Computed values

r2SCAN gives CdTe:Na ([Na] = 10^17.75 cm⁻³, growth temperature 1000 °C, anion share 1) a log₁₀ of the free-hole density nh in cm⁻³ of 19.15, a solid solubility as log10(atoms/cm³) of 20.30 and a chemical-potential supersaturation of -0.677 eV.
DFT (PBE) gives the (105) Pt2Cu surface (I4/mmm) a WF of 5.4 eV.
DFT (r2SCAN) gives akimotoite (MgSiO3) an atomic volume of 9 Å^3/atom. As measured, it has a volume of 8.75 Å³/atom (diffraction).
r2SCAN+rVV10 predicts that ordered Rb0.5Na1.5LiSb (R-3m) has an atomic volume of 27 Å^3/atom.